{"formula": "Hf2Pd", "sg": "I4/mcm", "xc": "vdW-DF3-opt1", "computed VBM–CBM gap [eV]": 0.00}
{"formula": "GaAlB2N4", "sg": "R3m", "case": "+1% biaxial strain in the (0001) plane", "xc": "HSE06 hybrid DFT", "computed VBM–CBM gap [eV]": 4.10}
{"formula": "trigonal BaSi2", "sg": "P-3m1", "case": "-2.4% axial strain in the [0001] direction", "experimental value": "unstrained BaSi2 (orthorhombic, BaSi2 type, Pnma): band gap 1.3 eV (300 K, indirect; one of two listed values)", "xc": "HSE06 hybrid DFT", "computed VBM–CBM gap [eV]": 0.00}
{"formula": "In2GaAlAs4", "sg": "Pmm2", "xc": "HSE06 hybrid DFT", "computed VBM–CBM gap [eV]": 1.08}
{"formula": "CdAlInS4", "sg": "I-4", "experimental value": "CdAlInS4 (hexagonal): band gap 3.2 eV", "xc": "r2SCAN meta-GGA", "computed VBM–CBM gap [eV]": 2.09}
{"formula": "Ag2SnSTe2", "sg": "P3m1", "xc": "WC", "computed VBM–CBM gap [eV]": 0.00}
{"formula": "Cu2HgSnS4", "sg": "I-42m", "case": "biaxially strained by -1.5% in the (001) plane", "experimental value": "unstrained Cu2HgSnS4 (I-42m): band gap 0.9 eV (powder, diffuse reflectance)", "xc": "HSE06 hybrid DFT", "computed VBM–CBM gap [eV]": 0.89}
{"formula": "NbTi", "sg": "Cmmm", "xc": "HSE12", "computed VBM–CBM gap [eV]": 0.00}
{"formula": "AlB5N6", "sg": "P3m1", "case": "+1.5% biaxial strain in the (0001) plane", "xc": "revTPSS", "computed VBM–CBM gap [eV]": 3.63}
{"formula": "CdCN2", "sg": "C2/m", "xc": "HSE06 hybrid DFT", "computed VBM–CBM gap [eV]": 3.63}
{"formula": "Al2NP", "sg": "Pmn21", "case": "+3% biaxial strain in the (001) plane, other dimensions held", "xc": "HSE06 hybrid DFT", "computed VBM–CBM gap [eV]": 0.95}
{"formula": "ordered Hf0.5Zr1.5Hg", "sg": "P4mm", "xc": "HISS", "computed VBM–CBM gap [eV]": 0.00}
{"formula": "SrNbNO2", "sg": "P4mm", "case": "+4.5% shear, axes [100] and [001]", "experimental value": "unstrained SrNbNO2 (perovskite, I4/mcm): band gap 1.8 eV (powder, UV-vis diffuse reflectance spectroscopy)", "xc": "HSEsol", "computed VBM–CBM gap [eV]": 2.95}
{"formula": "Ti3N4", "sg": "Pnma", "experimental value": "Ti3N4 (phase not stated): optical gap 0.93 eV", "xc": "HSE12", "computed VBM–CBM gap [eV]": 1.26}
{"formula": "Ta4SiCN2", "sg": "Pmm2", "xc": "HISS", "computed VBM–CBM gap [eV]": 0.00}
{"formula": "RbTlIn2Cl4", "sg": "P2/m", "case": "biaxially strained by +1.2% in the (010) plane", "xc": "OFR2", "computed VBM–CBM gap [eV]": 2.06}
{"formula": "AuNa2Ag", "sg": "I-4m2", "xc": "HSE06 hybrid DFT", "computed VBM–CBM gap [eV]": 0.00}
{"formula": "NaYRuH6", "sg": "F-43m", "xc": "N12", "computed VBM–CBM gap [eV]": 2.56}
{"formula": "VPt", "sg": "P4/mmm", "case": "(001) biaxial strain, ε_∥ = +2%, ε_⊥ = 0", "xc": "LDA (VWN)", "computed VBM–CBM gap [eV]": 0.00}
{"formula": "ordered In2Se2.5S0.5", "sg": "Cm", "case": "+1.2% axial strain in the [010] direction", "xc": "HSE06+D3(BJ)", "computed VBM–CBM gap [eV]": 1.00}
{"formula": "In2VAsO8", "sg": "Amm2", "xc": "DD-RSH-CAM", "computed VBM–CBM gap [eV]": 5.61}
{"formula": "Ta4Cr3", "sg": "P6/mmm", "case": "under uniaxial strain of +3.6% in the [0001] direction, other dimensions fixed", "xc": "HISS+SOC", "computed VBM–CBM gap [eV]": 0.00}
{"formula": "Cs2SrRuO6", "sg": "Fm-3m", "xc": "r2SCAN+SOC", "computed VBM–CBM gap [eV]": 0.58}
{"formula": "RbIrF6", "sg": "R-3m", "case": "on the lattice of KIrF6", "xc": "HSE06 hybrid DFT", "computed VBM–CBM gap [eV]": 1.88}